According to r²SCAN+rVV10, Mo2SSeTe2 (P-6m2) (P-6m2 order with 0% unlike pairs) has an energy relative to the P3m1 ordering of 2.732 meV per atom.
At the DFT-PBE level, InAl3P4 (Amm2) (+0.75% uniaxial strain along [100]) (remark: without LO-TO splitting) shows a highest-frequency Γ mode without LO–TO splitting of 421 cm^-1.
At the DFT-PBE level, W6PdZn (P4/mmm) (-2.4% uniaxial strain along [110]) shows a volume per atom of 15.6 Å³ per atom.
At the GFN1-xTB (tight binding) level, fcc Pd shows a volume per atom of 15.8 Å³ per atom. In experiments on Pd (Fm-3m), the volume is 14.71 Å³/atom (diffraction).
At the DFT-PBE level, YSc2InN4 (I-4m2) (remark: doubtful: it includes the strain energy of another functional's geometry) shows an E_f of -1.25 eV atom⁻¹.
According to DFT-PBEsol, Ni2TaHf2Si3 (Cm) has a cell parameter a of 9.584 Å, a unit-cell parameter b of 3.779 Å, a c of 12.72 Å, a ρ_calc of 10.66 g cm⁻³, an average distance from each atom to its closest neighbor of 2.406 Å and a β (conventional cell) of 90.36 degrees.
According to DFT (LDA), AlSc2N3 (C2/m) (remark: doubtful: it includes the strain energy of another functional's geometry) has an E_f of -2.03 eV atom⁻¹.
At the DFT (r2SCAN) level, Ir2ZrLi (Fm-3m) (at 2 GPa) shows a volume per atom of 15.1 Å³ per atom.
At the r²SCAN+D3(BJ) level, WAsI (Pm) shows a volume per atom of 23.6 Å³ per atom.
At the GFN1-xTB (tight binding) level, Ge3C2 (Cm) (remark: doubtful: it relaxed to a cell whose proportions differ from the given one's by over 8%) shows a density of electronic states g(E) within roughly 0.2 eV on either side of the Fermi level of 0.144 states/eV per atom.
According to DFT-PBE, a two-dimensional (2D) nanosheet of TaS2 (+0.8% biaxial strain in its plane) (remark: without LO-TO splitting) has a highest-frequency Γ mode without LO–TO splitting of 383 cm^-1.
At the CHGNet 0.3.0 (machine-learned potential) level, ZnMgO2 (P3m1) (+2% biaxial strain in the (0001) plane) shows a volume per atom of 12.4 Å³ per atom.
At the DFT-PBEsol level, cubic PbCsBr3 (-1.6% uniaxial strain along [111]) shows a cell parameter a of 5.874 Å, a ρ_calc of 4.753 g cm⁻³, an average distance from each atom to its closest neighbor of 3.174 Å, a shortest Pb–neighbor distance in the first coordination shell of 2.937 Å, a longest center-to-vertex distance in the Pb coordination polyhedron of 2.937 Å and an average transverse strain of 0.663 %. Experimentally, unstrained PbCsBr3 (orthorhombic, Pnma) has a density of 4.87 g/cm³ (300 K). Experimentally, unstrained PbCsBr3 (perovskite, Pm-3m) has a = 5.874 Å (high-temperature form).
At the PET-OMat-S (machine-learned potential) level, NiRuGe2 (P21) shows a G_VRH of 61.59 GPa and a Hill-averaged Young's modulus of 163.0 GPa.
According to DFT-PBEsol, Pb2GeTe3 (P3m1) has a volume per atom of 30.9 Å³ per atom.
According to DFT-PBE, zircon (ZrSiO4) (-1.5% biaxial strain in the (100) plane) has a volume per atom of 11.0 Å³ per atom. In the lab, unstrained ZrSiO4 (I41/amd) shows a volume of 10.95 Å³/atom (diffraction).
According to DFT (LDA), AgPtMo3W3 (Pmmm) has a density of electronic states g(E) within roughly 0.2 eV on either side of the Fermi level of 0.652 states/eV per atom.
According to GFN1-xTB (tight binding), BC8 Sn has a volume per atom of 30.0 Å³ per atom. Experiment gives Sn (I41/amd) a volume of 27.05 Å³/atom (diffraction).
According to rev-vdW-DF2, SnReS2Se2 (P3m1) has a volume per atom of 21.5 Å³ per atom.
According to MACE-MPA-0+D3(BJ) (machine-learned potential), B2NAs (P-4m2) (remark: doubtful: it relaxed to a cell whose proportions differ from the given one's by over 8%) has a lowest zone-center optical phonon frequency (negative if imaginary) of 309.9 cm^-1.
According to DFT (LDA), Hf3Zr5N8 (P3m1) has a density of electronic states g(E) within roughly 0.4 eV on either side of the Fermi level of 0.251 states/eV per atom.
According to DFT-PBE, PbSi4CGe4 (Imm2) (+3% biaxial strain in the (001) plane) has a volume per atom of 22.0 Å³ per atom.
At the HSE06@PBE level, SnGeSSe (Pmc21) (+2% biaxial strain in the (001) plane) shows a theoretical bandgap of 1.23 eV.
At the PBE+U level, V2Cr4O13 (Fmmm) shows a cell parameter a of 3.860 Å, a unit-cell parameter b of 11.95 Å and a c of 19.21 Å.
According to GFN1-xTB (tight binding), Si2GeSn (Cm) (+1% uniaxial strain along [100], other dimensions held) has an E_strained − E_unstrained of 0.856 meV per atom and a uniaxial stress (tension positive) of 1.056 GPa.
According to PBE+U, RbTlNiO2 (Cccm) has a net magnetic moment μ of 0.40 μ_B/atom.
At the optB88-vdW level, In (R-3m) (remark: doubtful) shows a density of electronic states g(E) within roughly 0.4 eV on either side of the Fermi level of 0.469 states/eV per atom.
According to DFT-PBEsol, Nb2TaC3 (P-6m2) has a cell parameter a of 3.685 Å, a c of 13.17 Å, a ρ_calc of 8.633 g cm⁻³, an average distance from each atom to its closest neighbor of 2.128 Å, a shortest Nb–neighbor distance in the first coordination shell of 2.128 Å and a longest center-to-vertex distance in the Nb coordination polyhedron of 2.203 Å.
At the DFT-PBE level, Co2Ni3Si10 (C2/m) (+2% biaxial strain in the (001) plane) shows a density of electronic states g(E) within roughly 0.4 eV on either side of the Fermi level of 0.204 states/eV per atom, an E_strained − E_unstrained of 7.554 meV per atom and a mean in-plane normal stress in the tension-positive convention of 4.408 GPa.
According to GW (G0W0 from PBEsol), Zr2PbBaO6 (Pmm2) (+1.6% uniaxial strain along [001]) has a theoretical bandgap of 4.43 eV.
At the MACE-MPA-0 (machine-learned potential) level, Zn4HfSrSb4 (P2/m) (remark: doubtful: it relaxed to a cell whose proportions differ from the given one's by over 8%) shows an incompressibility of 46 GPa.
According to GFN1-xTB (tight binding), WMoS3Se (P3m1) (-1.5% uniaxial strain along [1-100]) has a harmonic mean of the directional hole effective masses of 0.808 m0, an E_strained − E_unstrained of 2.119 meV per atom and a uniaxial stress (tension positive) of -2.574 GPa.